[DFT (PBEsol)] (100) NiAgIn4 surface in I422, 10.2 Å thin film: calculated E_gap = 0.00 eV
[HSE06@PBE] (11-20) ZnSiN2 surface in P3m1, 9.2 Å thin film: calculated E_gap = 2.42 eV
[TPSS] (110) 3C-SiC surface, H-passivated thin film, t = 13.9 Å: calculated E_gap = 1.65 eV [measured: bulk SiC (3C, F-43m): band gap = 2.23 eV (300 K)]
[DFT (LDA)] (100) NbNiAl2 surface in I-4m2, 3.8 Å thin film: calculated E_gap = 0.00 eV
[HSE03] BeSiCS, 2D sheet: calculated E_gap = 0.97 eV
[DFT (LDA)] (10-10) TiMoN2 surface in P-3m1, 12.2 Å thin film: calculated E_gap = 0.00 eV
[revPBE+D3(BJ)] KHgSb in P63/mmc, (11-20) surface, 9.6 Å film: calculated E_gap = 0.83 eV [measured: KHgSb (P63/mmc): band gap = 0.2 eV (roughly, an indirect gap, at 10 K, by angle-resolved photoemission, on a single crystal)]
[DFT (LDA)] Ba2Ca2HfTi3O12 in P-4: calculated E_gap = 1.99 eV
[HSE06@PBE] wurtzite MgTe: calculated E_gap = 3.14 eV [measured: band gap = 3.49 eV (β, wurtzite, direct)]
[optB86b-vdW] rocksalt ZrC in Fm-3m: calculated E_gap = 0.00 eV
[hybrid DFT (HSE06)] SrCa2MgPb2 in Pmn21 (remark: doubtful: the step to a band edge, which was taken from another method's bands, may not hold here): calculated E_gap = 0.00 eV
[DFT (PBEsol)] LiGaO2 in I4_1/amd: calculated E_gap = 3.36 eV [measured: LiGaO2 (Pna21): band gap = 5.6 eV (powder, optical band gap)]